1. β-GaN: vdW-DF-cx (remark: without LO-TO splitting) highest-frequency Γ mode without LO–TO splitting 533 1/cm; vs experimental value: highest zone-centre phonon = 552 cm⁻¹
2. ordered SrHf0.5Ti0.5O3 [Pmm2], -2.4% biaxial strain in the (001) plane: DFT (PBEsol) electron band mass 0.84 m₀
3. K3MnF5 [P4/mbm]: PBE+U magnetic moment 0.56 μB per atom
4. ordered GeS1.5Se0.5 [P3m1]: DFT (LDA) DOS within ~0.2 eV of EF 0.176 states/eV per atom
5. PbSc2B2O7 [R32]: DFT (PBE) (remark: doubtful) harmonic mean of the directional hole effective masses 7.349 m₀
6. AuAlSeTe [P3m1], at 2 GPa: DFT (PBE) lattice parameter a 4.292 Å, cell length c 6.935 Å, D_calc 6.460 g/cc, mean NN distance 2.492 Å, average distance from the Al site to its first coordination shell 2.335 Å
7. ordered SrZr0.5Ti0.5O3 [P4mm]: PBE+rVV10L volume 13.4 Å³/atom
8. ordered Sn0.5Ge0.5Bi2Te4, two-dimensional (2D) nanosheet, +1.5% uniaxial strain in its plane, at right angles to a shortest lattice vector: rev-vdW-DF2 conduction band minimum below the vacuum level 4.47 eV